First-principles data

We ran r2SCAN+U fit to orders, Monte Carlo on calcite-type vanadium borate (transition: Curie) and found that its Curie point from a fit to magnetic orderings is 57 K. Experimentally, it has a Curie temperature of 32.5 K (calcite type). When Fe2O3 (C2/m) is calculated with DFT-HSE06, the atomic volume is 11.0 Å³ per atom. Measurements on Fe2O3 (R-3c) find a volume of 10.06 Å³/atom (diffraction). We ran DFT-PBE on Li3Tc2O8 (lithium technetium oxide) (R-3m) and found that its calculated energy band gap is 0.00 eV. When Ba2SbCl (R-3m) is calculated with DFT-HSE06, the calculated min. direct gap is 1.54 eV. When BaBiScHfO6 (F-43m) is calculated with DFT-HSE06, the calculated energy band gap is 2.12 eV. When monoclinic ruthenium tetraphosphide is calculated with DFT-r2SCAN, the bulk elastic modulus is 157 GPa. When La2EuMg3 intermetallic (P-3m1) is calculated with DFT-r2SCAN, the heat of formation is -0.10 eV per atom. We ran DFT-r2SCAN on Sc4MgH6 (scandium magnesium hydride) (I4/mmm) and found that its atomic volume is 11.7 Å³ per atom. We ran r2SCAN+rVV10 on chromium(II) iodide (CrI2) (C2/m) and found that its ρ is 5.07 g cm⁻³, its signed distance to the hull of all other phases (positive above) is -21 meV per atom and its cohesion energy is 2.81 eV per atom. In experiments on it, the density is 5.196 g/cm³ (monoclinic). In experiments on CrI2 (phase not stated), the cohesive energy is 2.65 eV per atom (heats of formation). When Ca2AcP2 (I4/mmm) is calculated with DFT-r2SCAN, the magnetic moment is 0.00 μB/atom. When Eu2TiO4 (I4/mmm) is calculated with the Hubbard-I limit (on PBEsol, with multiplets scaled to measurement), the valence of the f ion in the Hubbard-I limit is 2. We ran G0W0@HSE06 on BaBiF6 (barium bismuth fluoride) (R-3) (start: HSE06) and found that its minimum direct energy gap Eg from HSE06-based G₀W₀ is 3.84 eV and its minimum direct gap minus fundamental gap (G0W0 on HSE06) is 0.32 eV. We ran DFT-r2SCAN on Mn2Fe6O11 (C2/m) and found that its magnetic moment is 0.02 μB/atom. When AgI (Fm-3m) is calculated with HSEsol, the atomic volume is 27.5 Å³ per atom. In experiments on AgI (P6mm), the volume is 34.45 Å³/atom (diffraction). When potassium fluoride (KF) (F-43m) is calculated with DFT-r2SCAN, the heat of formation is -2.80 eV per atom. As measured, KF (Fm-3m) has a formation enthalpy of -567.3 kJ/mol (298 K). We ran DFT-r2SCAN on Y2Mg4Ga2Si (Pmc21) and found that its heat of formation is -0.44 eV per atom.